formula & symmetry & case & expt. & method & remark & result \\
\hline
Sn23O44 & C2/m & - & - & r²SCAN with independent particles and G0W0's gap & - & polarization-dependent absorption edge shift 0.61 eV; ion-clamped dielectric constant within the independent-particle approximation (IPA) 3.86; theoretical maximum solar cell efficiency for a film 500 nm thick 1.1 %; abs. coeff. (589 nm) 0.00 per μm \\
IrSiTe$_{3}$ & #148 & - & - & HSE06+D3 & - & cell volume per atom 24.2 Å³/atom \\
anatase-type SnO$_{2}$ & - & temperature: 300, grain: 20 & SnO2 (rutile, P42/mnm): thermal conductivity 55 W/(m K) (in the basal plane) & HSE06 & - & largest eigenvalue of the κ$_{l}$ tensor at 300 K (HSE06 + BTE) 28.75 W/m-K; average lattice thermal conductivity without isotope scattering at 300 K from the Boltzmann transport equation using HSE06 26.28 W/m-K; four-phonon scattering fraction for heat-carrying phonons at 300 K (BTE, HSE06) 5.3 %; thermal-conductivity-weighted median phonon mean free path at 300 K from HSE06 BTE calculations 56.9 nm; phonon thermal conductivity along a at 300 K from the BTE with HSE06 force constants 28.75 W/m-K; phononic thermal conductivity κ$_{ph}$ parallel to the crystallographic b axis at 300 K from the BTE at the HSE06 level 28.75 W/m-K \\
ThB$_{12}$ & #225 & (311) face & - & r2SCAN & - & surface energy σ 2.81 J m-2 \\
Th$_{2}$SCl$_{2}$ & #166 & - & - & r²SCAN+rVV10, for the best-conducting or the mean polarisation & above a zero of ε1 at 2.45 eV that is too damped to count & energy of the first plasmon for the polarisation of highest conductivity or averaged over polarisations 8.68 eV \\
LaOI & #44 & - & LaOI (P4/nmm): volume 26.12 Å³/atom (diffraction) & r²SCAN+rVV10 & - & cell volume per atom 26.7 Å³/atom \\
BaCo$_{2}$P$_{2}$O$_{8}$ & #148 & - & - & r²SCAN+U & the magnetic order is undecided & net spin moment 0.46 Bohr magnetons per atom \\
AlLuO$_{3}$ & #206 & - & AlLuO3 (perovskite, Pnma): density 8.34 g/cm³ (single crystal) & r2SCAN & - & density 7.39 g cm⁻³; formation energy with respect to competing phases 43 meV atom⁻¹; E$_{coh}$ per atom 6.86 eV/atom \\
Ga$_{2}$Sr$_{2}$O$_{5}$ & #46 & wavelength: 248, thickness: 2000, diameter: 80, bias: 5, gap: HSE06, bands: semilocal & - & a photodiode's simulation (drift-diffusion, with HSE06's gap and AMSET on r²SCAN's bands) & - & photodetector bandwidth 4.86 GHz; quantum efficiency η at λ = 248 nm 100 %; bandwidth-efficiency product 4.86 GHz; photocurrent density at saturation 595.0 A/cm² \\
VS & #194 & temperature: 300 & - & r²SCAN+rVV10 & - & relative weight of four-phonon processes in the scattering of heat-conducting phonons at 300 K (r2SCAN Boltzmann transport) 5.0 %; thermal-conductivity-weighted median phonon mean free path at 300 K from r2SCAN BTE calculations 67.5 nm \\
NaCoPtO4 & Pmmn & - & - & r2SCAN & - & cell volume per atom 11.9 Å³/atom \\
InBa$_{2}$LiTe$_{3}$ & #156 & - & - & HSE06 & - & computed E$_{g}$^dir 2.12 eV; computed energy gap including spin-orbit interaction 1.77 eV \\